First-principles data

* L12 Pt3V, (001) plane strained biaxially by +1%: LDA (VWN) net magnetic moment μ 0.32 μB/atom; vs experiment: unstrained Pt3V (Pm-3m): saturation moment per atom = 0.025 μB (4.2 K, high-field magnetization to 150 kOe)